Calculated properties

With PBE, we obtain for the (010) surface of RbAuBr3 (C2/m) (14.9 Å film) a surface energy of 0.1 J/m2.
With PBEsol, we obtain for PtCoSi₄(112̄0) (R3̄m, No. 166) (5.8 Å slab) a surface energy of 1.6 J/m2.
With HSE06@PBE, we obtain for a F-on-O substitution (FO) (site 16 of 16) in Ba₃SrMo₄O₁₆ (P1, No. 1) (1 out of 32) a calculated widest gap near the Fermi level of 3.396 eV, a calculated gap between filled and empty levels of 2.081 eV, a net spin moment of the cell of 1 μB and a largest spin moment on one atom of 0.695 μB.
Calculations on a neutral Na vacancy (VNa) (next to 4 Bi and 4 Na) in cubic Na₃Bi (32-atom supercell) with TPSS (remark: doubtful) yield a net spin moment of the cell of 0.230 μB and a largest spin moment on one atom of 0.022 μB.
Calculations on B3 BeSe with HSE06@PBE yield a calculated widest gap near the Fermi level of 3.441 eV and a calculated gap between filled and empty levels of 3.441 eV. Measurements on BeSe (F-43m) find a band gap of 4.2 eV.
Calculations on an atomically thin sheet of TiS₂ (P3̄m1, No. 164) (2-layer slab) with optB86b-vdW (remark: doubtful: the average over energy may be far from the value at the Fermi level itself, and can even change the other way) yield a density of states within about 0.2 eV of the Fermi level of 0.148 states/eV per atom.
Calculations on NaLaHf₂O₆ (I4̄2m, No. 121) with PBEsol yield a volume of 13 Å³/atom.
Calculations on rhombohedral Bi2Se3 (R-3m) with PBE+D3 (remark: doubtful: it includes the strain energy of another functional's geometry) yield a formation energy of -0.4 eV/atom. As measured, it has a formation enthalpy of -0.294 eV/atom (298 K, free-energy function of solid estimated, Knudsen effusion).
Calculations on NiCu₄ (C2/m, No. 12) with PBE yield a shortest distance between two atoms of 2.524 Å.
Calculations on γ-CuBr(110) (F4̄3m, No. 216) (3.9 Å slab) with PW91 yield a surface energy of 0.1 J/m2.
Calculations on Cu with PBE yield a lattice constant a of 3.633 Å, a density of 8.805 g/cm³, a mean distance to the nearest neighbour of 2.569 Å and a shortest distance between two atoms of 2.569 Å. In the lab, Cu (Fm-3m) shows a = 3.615 Å (face-centered cubic, 300 K) and a density of 8.9 g/cm³ (fcc).
Calculations on BaAg₂TiS₄ (I222, No. 23) with r2SCAN yield an electron effective mass of 0.72 m_e.
Calculations on Au₃In(100) (Pmmn, No. 59) (7.1 Å slab) with r2SCAN yield a density of states within about 0.2 eV of the Fermi level of 0.415 states/eV per atom.
Calculations on a neutral N vacancy (next to 3 Ga and 1 Sc) in Ga3ScAl2N6 (P31m) (36-atom cell) with PBE (remark: doubtful) yield a calculated widest gap near the Fermi level of 1.439 eV.
Calculations on the (11-20) surface of PbSb2O6-type SrSb2O6 (P-31m) (10.7 Å film) with r2SCAN yield an electron affinity of 5.0 eV.
With r2SCAN+rVV10, we obtain for NbW₃S₃Se₅ (Pm, No. 6) (remark: doubtful: it includes the strain energy of another functional's geometry) a formation energy of -0.8 eV/atom.
Calculations on a neutral In-on-Al antisite defect (InAl) in InGaAlSb₃ (P3m1, No. 156) (24-atom supercell, referenced to the pure elements) with PBE+D3 (remark: doubtful: it includes the strain energy of another functional's geometry) yield a formation energy of 0.1 eV.
Calculations on an atomically thin sheet of VS₂ (P3̄m1, No. 164) (1 layer thick) with SevenNet-l3i5 (machine-learned potential) (remark: doubtful: it includes the strain energy of another functional's geometry) yield a formation energy of -0.8 eV/atom.
Calculations on MgSnN₂(112̄0) (R3m, No. 160) (6.8 Å slab) with HSE06 yield an electron affinity of 4.5 eV.
Calculations on Si₃C₂Sn (P1, No. 1) with PBE yield a density of states within about 0.4 eV of the Fermi level of 0.112 states/eV per atom.
With LDA, we obtain for wurtzite CdTe(101̄0) (12.1 Å slab) an electron affinity of 4.5 eV. Measurements on CdTe (cubic, F-43m) find an electron affinity of 4.28 eV.
With PBE, we obtain for PdSe₂(100) (Pa3̄, No. 205) (9.3 Å slab) a work function of 4.9 eV. Measurements on PdSe2 (puckered pentagonal layered, Pbca) find a work function of 4.88 eV (film, 20 layers, Kelvin probe force microscopy).
Calculations on monoclinic HfO₂(001) (13.2 Å slab) with HSE06@PBE yield an ionization potential of 8.3 eV.
With HSE06@PBE, we obtain for a neutral S vacancy (VS) in zinc-blende ZnS (F4̄3m, No. 216) (32-atom supercell) a calculated widest gap near the Fermi level of 3.005 eV and a calculated gap between filled and empty levels of 3.005 eV. When undoped ZnS (sphalerite, F-43m) is measured, the band gap is 3.7 eV (0 K).